DFT results

r2SCAN + SOC predicts that holes in the valence band of MgCd2ZnO4 (Imma) (remark: The undoped crystal's own electrons and holes change the coefficient by 10 μV/K or more up to 10¹⁸ per cm³ at 900 K, and the second set's often at heavier doping and lower temperature too. Those values hang on the gap, and on giving electrons and holes the same relaxation time. r2SCAN usually makes a gap too narrow. HSE06 gives these bands a gap of 1.92 eV) has a highest power factor over relaxation time (300 K) of 53 ×10¹⁰ W/(m K² s), a highest power factor over relaxation time (600 K) of 110 ×10¹⁰ W/(m K² s) and a highest power factor over relaxation time (900 K) of 140 ×10¹⁰ W/(m K² s).
DFT (r2SCAN) gives barium carbonate (Pmmn) an electronic permittivity of 3.06, an ionic permittivity of 9.33, a refractive index of 1.75, a birefringence of 0.168, a reflectance below the gap of 0.074 and an electronic polarisability of 6.47 Å³ per formula unit. When BaCO3 (Pnma) is measured, the refractive index is 1.6 (pigment). When BaCO3 (witherite, Pnma) is measured, the size of the birefringence is 0.148 (at 589 nm, gamma minus alpha).
DFT (r2SCAN) predicts that ZnPtTeO6 (P4_2nm) (at 600 K) has a cubic forces at classical thermal displacements percent of harmonic of 18, a four phonon percent of heat carrying phonons scattering of 13 and a tunnelling percent of conductivity of 7.
DFT (r2SCAN) gives L12 TiPt3 (Pm-3m) a vibrational free energy (50 K) of 25 meV/atom, a vibrational free energy (100 K) of 21 meV/atom, a vibrational free energy (200 K) of -1 meV/atom, a vibrational free energy (298 K) of -35 meV/atom, a vibrational free energy (600 K) of -181 meV/atom and a vibrational free energy (1000 K) of -434 meV/atom.
DFT (r2SCAN) predicts that FeB-type titanium monosilicide (Pnma) has a plasma energy of 2.5 eV, a root mean square Fermi speed of 0.38 ×10⁶ m/s, a coupling weighted logarithmic mean phonon energy of 30 meV, a coupling weighted root mean square phonon energy of 34 meV, a lambda times mean square phonon energy of 140 meV² and a phonon energy below which half of lambda lies of 29 meV.
hybrid DFT (HSE06) predicts that barium thiosilicate (Pnma) has an electronic permittivity of 4.64, a refractive index of 2.15, a birefringence of 0.054, a reflectance below the gap of 0.134 and an electronic polarisability of 23.7 Å³ per formula unit.
r2SCAN + SOC predicts that Pd5InAs (P4/mmm) (remark: The undoped crystal's own electrons and holes change the coefficient by 10 μV/K or more up to 10²⁰ per cm³ at 300 K, up to 10²¹ at 600 K and up to 10²¹ at 900 K, and the second set's often at heavier doping and lower temperature too. Those values, of which some even have their sign reversed, hang on the overlap, and on giving electrons and holes the same relaxation time. r2SCAN can close a real gap) has a undoped conductivity over relaxation time (a, 300 K) of 190 ×10¹⁸ per Ω m s, a undoped conductivity over relaxation time (a, 600 K) of 190 ×10¹⁸ per Ω m s, a undoped conductivity over relaxation time (a, 900 K) of 200 ×10¹⁸ per Ω m s, a undoped conductivity over relaxation time (c, 300 K) of 270 ×10¹⁸ per Ω m s, a undoped conductivity over relaxation time (c, 600 K) of 270 ×10¹⁸ per Ω m s and a undoped conductivity over relaxation time (c, 900 K) of 280 ×10¹⁸ per Ω m s.
DFT (r2SCAN) gives Li2BaMg(PO4)2 (P-3) a strongest infrared line of 1013 cm-1, a strongest infrared line's intensity of 3145 km/mol, a total infrared intensity of 8352 km/mol and a highest polar longitudinal frequency of 1112 cm-1.
DFT (r2SCAN) predicts that Ti4NbC4 (I4/m) has a superconducting gap of 0.26 meV, a gap spread of 62 %, a London penetration depth of 65 nm, a coherence length of 200 nm, a Sommerfeld coefficient with phonon enhancement of 13 mJ/(K² mol of formula units) and a states of both spins at Fermi level of 0.43 per eV per atom.
r2SCAN + SOC predicts that n-type carriers in ZrP2Se6 (R3) has a Seebeck coefficient at 600 K (doping 1e+18 per cm³) of -735 μV/K, a Seebeck coefficient at 600 K (doping 1e+19 per cm³) of -537 μV/K, a Seebeck coefficient at 600 K (doping 1e+20 per cm³) of -339 μV/K and a Seebeck coefficient at 600 K (doping 1e+21 per cm³) of -145 μV/K.
DFT (r2SCAN) predicts that lithium hexafluorobismuthate (R-3) has a volume of 13 Å³/atom. When it is measured, the volume is 13.55 Å³/atom (diffraction).
DFT (r2SCAN) gives Cu4TiSe4 (I-42m) a nearest neighbours (Cu–Se) of 2.41 Å and a nearest neighbours (Ti–Se) of 2.43 Å.
DFT (r2SCAN) predicts that Sr5Ge2N6 (C2/c) has a formation energy of -0.8 eV/atom.
DFT (r2SCAN) predicts that GaAlP2 (P-4m2) (at 300 K) has a lattice thermal conductivity of 53 W/(m K), an isotopically pure lattice thermal conductivity of 54 W/(m K), a lattice thermal conductivity in 100 nm grains of 18 W/(m K), a lattice thermal diffusivity of 31 mm²/s, an isochoric heat capacity of 1.72 MJ/(m³ K) and a heat capacity weighted anharmonic linewidth percent of frequency of 0.44.
DFT (r2SCAN) gives clinopyroxene CaZnGe2O6 (C2/c) a rms displacement at 298 K (Ge, a) of 0.064 Å, a rms displacement at 298 K (Ge, b) of 0.073 Å, a rms displacement at 298 K (Ge, c) of 0.068 Å, a rms displacement at 298 K (O, a) of 0.085 Å, a rms displacement at 298 K (O, b) of 0.091 Å and a rms displacement at 298 K (O, c) of 0.086 Å.
r2SCAN+U and HSE06 predicts that MgNiGeO4 (Imma) has a static dielectric constant of 8.